Experiment gives ZnGeP2 (I-42d) a volume of 20.05 Å³/atom (diffraction).
Task: estimate the DFT (LDA) result for chalcopyrite ZnGeP2 [I-42d].
Answer: average volume per atom 19.2 Å³/atom

Task: estimate the PET-OMat-S (machine-learned potential) result for CsCl-type CoTi.
Answer: average volume per atom 13.3 Å³/atom

Task: estimate the r2SCAN+D3(BJ) result for W3MoSeS5Te2 [Pm, no. 6].
Answer: average volume per atom 20.3 Å³/atom

Task: estimate the DFT-r2SCAN result for Sn8Ge4Pb3Si [P3m1, no. 156].
Answer: average volume per atom 32.1 Å³/atom

Task: estimate the DFT-PBE result for Sn2Si9Ge [Fmm2, no. 42].
Answer: average volume per atom 24.3 Å³/atom

Task: estimate the MACE-MPA-0+D3(BJ) (machine-learned potential) result for AlIn3GaP5 [Pm, no. 6].
Answer: average volume per atom 23.6 Å³/atom

Task: estimate the SevenNet-0 (machine-learned potential) result for HfFeGe [P-62m].
Answer: average volume per atom 15.3 Å³/atom

Q: What does rigid-ion Morse (force field) give for Ca2ZrTiO6 [I4/m, no. 87]?
A: The average volume per atom is 12.3 Å³/atom.

Task: estimate the DFT-PBEsol result for Rb2N2O3Se3 [Pm, no. 6].
Answer: average volume per atom 25.5 Å³/atom

Task: estimate the PET-OMat-S (machine-learned potential) result for chalcopyrite CdGeAs2 [I-42d].
Answer: average volume per atom 26.4 Å³/atom

Q: What does PET-MAD-S 1.6 (machine-learned potential) give for Ga3Al3Sb3BiAs2 [Cm, no. 8]?
A: The average volume per atom is 27.3 Å³/atom.

Task: estimate the DFT-PBE result for TaVNb2O10 [Pm].
Answer: average volume per atom 17.0 Å³/atom

Task: estimate the DFT-PBEsol result for Ba4Zr2HfPbO12 [I4/mmm, no. 139].
Answer: average volume per atom 14.8 Å³/atom

Q: What does Stillinger-Weber (force field) give for CdHgZn3S5 [R3m, no. 160]?
A: The average volume per atom is 21.7 Å³/atom.

Q: What does PET-OMAD-S (machine-learned potential) give for In3GaP2As2 [Pm, no. 6]?
A: The average volume per atom is 25.3 Å³/atom.

Q: What does PET-MAD-S 1.6 (machine-learned potential) give for Zn3Cd5S4Se2Te2 [Cm, no. 8]?
A: The average volume per atom is 26.1 Å³/atom.

Task: estimate the GFN1-xTB (tight binding) result for SnSi3Ge4 [I-42m].
Answer: average volume per atom 24.0 Å³/atom

Q: What does MACE-MPA-0 (machine-learned potential) give for MnFePtNi [R3m, no. 160] (remark: not the ground state)?
A: The average volume per atom is 12.9 Å³/atom.

Task: estimate the DFT-PBEsol result for AuCuAl2 [P21/m, no. 11].
Answer: average volume per atom 15.4 Å³/atom

Task: estimate the PET-OMat-S (machine-learned potential) result for Ir3Rh [C2/m, no. 12].
Answer: average volume per atom 14.4 Å³/atom

Experimentally, CuS (P63/mmc) has a volume of 17.04 Å³/atom (diffraction).
Task: estimate the PET-MAD-S 1.6 (machine-learned potential) result for covellite copper monosulfide.
Answer: average volume per atom 16.8 Å³/atom

Task: estimate the PET-OMat-S (machine-learned potential) result for In3P2As [Pm].
Answer: average volume per atom 27.5 Å³/atom

When LaCuO2 (R-3m) is measured, the volume is 18.10 Å³/atom (diffraction).
Q: What does MACE-MPA-0 (machine-learned potential) give for delafossite LaCuO2 [R-3m, no. 166]?
A: The average volume per atom is 18.4 Å³/atom.

When PbSe (Fm-3m) is measured, the volume is 28.71 Å³/atom (diffraction).
Task: estimate the PET-MAD-S 1.6 (machine-learned potential) result for rock-salt lead selenide.
Answer: average volume per atom 29.6 Å³/atom